Simulation summary

BaSrMn2O6 (P-6m2) was studied in PBE (remark: not the ground state; doubtful: the gap is so narrow that the bands may be inverted), where its hole effective mass (harmonic mean over directions) equals 3.014 m_e.
In experiments on ZrOS (P213), the volume is 15.40 Å³/atom (diffraction). tetragonal ZrOS was studied in r²SCAN, where its cell volume per atom equals 14 Å3/atom.
Within PBE, a nanosheet of ordered Sn0.75Ge0.25S2 (+3% uniaxial strain along a shortest lattice vector, other dimensions held) is found to have a conduction band minimum below the vacuum level of 6.0 eV.
Within PBEsol+D3, Cd3ZnS3Se (R3m) (+0.8% biaxial strain in the (10-10) plane) is found to have a cell volume per atom of 23 Å3/atom.
Ta2Ti2Si3Ge (Pm) was studied in r²SCAN, where its density of states within about 0.2 eV of the Fermi energy equals 0.393 states/eV per atom.
Within LDA, corundum V2O3 (R-3c) (+1.5% biaxial strain in the (0001) plane, other dimensions held) (remark: doubtful) is found to have a density of states within about 0.2 eV of the Fermi energy of 0.433 states/eV per atom and an electron spin polarization in an energy window around EF of 19.42 %.
Ni3CoAl6 (P3m1) was studied in LDA, where its density of states within about 0.2 eV of the Fermi energy equals 0.375 states/eV per atom.
LiPb2O6I (Fm-3m) (-1.5% biaxial strain in the (111) plane) was studied in PET-MAD-S 1.6 (machine-learned potential), where its strain energy equals 3.914 meV atom⁻¹ and its average in-plane stress (tensile positive) equals -3.304 GPa.
Within PBE, AgTaP2 (R-3m) (at 5 GPa) is found to have a density of states within about 0.2 eV of the Fermi energy of 0.342 states/eV per atom and an average Fermi velocity of 3.959 10⁵ m/s.
When MnSeO4 (α, NiSO4 type, Cmcm) is measured, the density is 4.175 g/cm³ (X-ray density). MnSeO4 (Ama2) was studied in rev-vdW-DF2, where its density equals 4.208 g/cm³, its average nearest-neighbor distance equals 1.732 angstrom, its a-axis lattice constant equals 5.477 angstrom, its lattice constant b equals 12.37 angstrom, its lattice parameter c equals 4.611 angstrom and its minimum pair distance r_min around Mn sites equals 1.674 angstrom.
A sheet of InTe (+2% biaxial strain in its plane) was studied in r2SCAN+rVV10, where its strain energy equals 5.847 meV atom⁻¹ and its mean in-plane stress (σxx + σyy)/2 (negative in compression) equals 1.153 N/m.
Pt3Zn3Sn2 (Pm) was studied in PBE, where its a-axis lattice constant equals 5.621 angstrom, its lattice constant b equals 4.019 angstrom, its lattice parameter c equals 7.136 angstrom, its density equals 11.15 g/cm³, its average nearest-neighbor distance equals 2.592 angstrom and its angle β between the conventional lattice vectors a and c equals 109.7 °.
ZrVC2 (R-3m) was studied in r²SCAN, where its cell volume per atom equals 11 Å3/atom.
Ni2SSe (P-6m2) was studied in PBEsol, where its density of states within about 0.2 eV of the Fermi energy equals 0.631 states/eV per atom, its arithmetic mean of the Voigt and Reuss shear moduli equals 14.74 GPa, its Hill-averaged Young's modulus equals 42.79 GPa, its stiffness matrix element C11 equals 191.9 GPa, its stiffness matrix element C12 equals 141.7 GPa and its stiffness matrix element C13 equals 112.3 GPa.
Within PBEsol, a nanosheet of Hf2Zr2Se4Te3S (-2% uniaxial strain along a shortest lattice vector) is found to have a strain energy of 3.242 meV atom⁻¹ and a uniaxial stress (tension positive) of -1.270 N/m.
Within PBEsol, CsLaTi2S6 (P-6m2) (at 1.5 GPa) is found to have an a-axis lattice constant of 6.507 angstrom, a lattice parameter c of 5.620 angstrom, a density of 4.513 g/cm³, an average nearest-neighbor distance of 2.566 angstrom, a shortest S–neighbor distance in the first coordination shell of 2.385 angstrom and a maximum distance from S to its first-shell neighbors of 2.408 angstrom.
Within PBE, a nanosheet of Zr2VWSe8 (+1.2% biaxial strain in its plane) (remark: not the ground state; doubtful) is found to have a magnetization M of 0.2 Bohr magnetons per atom.
Within SCAN, Ga2Al2P3As (Amm2) (+3.6% shear strain between [001] and [010]) is found to have a hole effective mass (harmonic mean over directions) of 0.293 m_e, a strain energy of 5.688 meV atom⁻¹ and a shear component of the stress tensor of 2.385 GPa.
TiV3O8 (P2/m) was studied in CHGNet 0.3.0 (machine-learned potential), where its bulk modulus B equals 191 GPa.
Cd4HgS2Te3 (Cm) was studied in PBE, where its formation energy from the elements equals -0.4 eV/atom.
Within PBEsol, ordered Cd0.375Mg0.625 (Pmm2) is found to have a density of states within about 0.2 eV of the Fermi energy of 0.333 states/eV per atom.
Zn5S2Se2Te (R3m) (-0.8% biaxial strain in the (0001) plane) was studied in Stillinger-Weber (force field), where its strain energy equals 1.615 meV atom⁻¹ and its average in-plane stress (tensile positive) equals -1.426 GPa.
A nanosheet of SiP (on the lattice of GeP) was studied in PBE, where its conduction band minimum below the vacuum level equals 4.1 eV.
Within SevenNet-l3i5 (machine-learned potential), a nanosheet of InSbSe3 (on the lattice of BiSbSe3) (remark: without LO-TO splitting) is found to have an ω_max(Γ) of 197 1/cm.
Within PBE, Pb2ZrTiO6 (Amm2) is found to have a hole effective mass (harmonic mean over directions) of 0.556 m_e.
Within r²SCAN, CeHf3Si4 (Pm) is found to have a shortest Ce–neighbor distance in the first coordination shell of 2.829 angstrom and a maximum distance from Ce to its first-shell neighbors of 3.061 angstrom.
Pb2HfSnO6 (P4/mmm) was studied in HSE06@PBE, where its calculated minimum vertical band gap equals 3.659 eV.
Within PET-MAD-S 1.6 (machine-learned potential), NaLiClBr (R3m) (-2.25% uniaxial strain along [0001]) is found to have a cell volume per atom of 21 Å3/atom.
Within PBE, Mn5Ga2C3 (R3m) is found to have an a-axis lattice constant of 2.895 angstrom and a lattice parameter c of 44.12 angstrom.
InAlNSb (P-4m2) was studied in MACE-MPA-0 (machine-learned potential), where its formation energy from the elements equals -0.1 eV/atom.
Within SevenNet-0 (machine-learned potential), MgZn5S3Se3 (P3m1) is found to have a formation energy from the elements of -0.9 eV/atom.
Within SCAN, W3VO8 (C2/m) is found to have a density of states within about 0.4 eV of the Fermi energy of 0.420 states/eV per atom.